Computed values

Within DFT (PBEsol), InAsSb2Se2Te4 (space group #44) is found to have an E_f of -0.03 eV/atom.
Within optB88-vdW, Nb2Rh5Cu2Al5 (space group #99) (remark: doubtful: it includes the strain energy of another functional's geometry) is found to have an E_f of -0.67 eV/atom.
CsCuO (space group #63) was studied in DFT (PBEsol), where its unit cell dimension a equals 5.890 Å, its b equals 10.37 Å, its c-axis lattice parameter equals 4.961 Å, its crystal density equals 4.659 g/cm3, its mean distance to the closest neighbouring atom equals 2.214 Å and its shortest interatomic distance d_min equals 1.816 Å. In experiments on it, a = 5.899, b = 10.238, c = 5.086 Å (diffraction, on the paper's own axes).
Within PW91, a (010) slab of SnSiO4 (film thickness ca. 9 Å, Miller indices {100} in the underlying tetragonal lattice, Se substitution at the outermost O positions) is found to have a conduction band minimum below the vacuum level of 4.79 eV.
Within DFT (PBE), a (110) slab of CoNiAl2 (≈8 Å thick, Al → In substitution at the outermost Al sites) is found to have a mean density of states in a window of roughly ±0.2 eV centred on EF of 0.591 states/eV per atom.
the (110) NaCl-type lutetium mononitride surface (d_slab = 10.1 Å) was studied in WC, where its calculated electronic band gap equals 0.32 eV. Measurements on bulk LuN (rock-salt, Fm-3m) find a band gap of 1.6 eV.
Within DFT (r2SCAN), O_{N} in Sr2NBr (strontium nitride bromide) (space group #166) (1 out of 7) is found to have a unit cell dimension a of 3.927 Å, a c-axis lattice parameter of 21.87 Å, an avg. dopant–NN distance (6 neighbors) of 2.662 Å and a change in cell volume per atom of -1.108 %.
LiF (lithium fluoride) was studied in DFT (PBE), where its calculated direct band gap equals 8.884 eV. Measurements on it find a band gap of 13.6 eV (NaCl structure).